Crystal  Space group  Case  Theory  Remark  Magnetic moment [μB per atom]  experiment
AlCoMn2  F-43m, cubic  -  SCAN  -  2.00  saturation moment per atom = 0.515 μB (polycrystal, 5 K, SQUID VSM magnetisation)
Ni4Pt2PdFe  P-4m2, tetragonal  under an applied pressure of 3 GPa  DFT-PBEsol  -  0.82  -
NiCrSi  Pnma, orthorhombic  up-down-up-down spin configuration  DFT-r2SCAN  -  0.00  -
Pt3CoCu6Al2  Cm  -  optPBE-vdW  -  0.13  -
InGd2O2  I4/mmm, tetragonal  -  WC  -  2.80  -
SnCr2C  R3m, rhombohedral  -  HISS  -  1.63  -
Ni2Fe3  R-3m, rhombohedral  -  DFT-PBEsol  doubtful  0.52  Fe0.6Ni0.4 (alloy, Fm-3m): saturation moment per atom = 1.673 μB (5 K, SQUID magnetometry)
Ta3MoO8  I4/mmm  -  r²SCAN+D3(BJ)-ATM  -  0.42  -
Al6Eu2SrGe6  P-31m, trigonal  -  DFT-PBEsol  -  0.92  -
NaMnAsO4  I-4  spins up-up-down  PBEsol+U  -  0.24  -
rutile molybdenum dioxide  P42/mnm, tetragonal  -  DFT-PBEsol  doubtful: the cells may differ in a second way, such as a distortion that only some of them made, so their differences needn't come from the stated change  0.62  -
Cr2BaO5  Pmmn, orthorhombic  +4.5% [001] uniaxial strain  DFT-PBEsol  -  0.00  -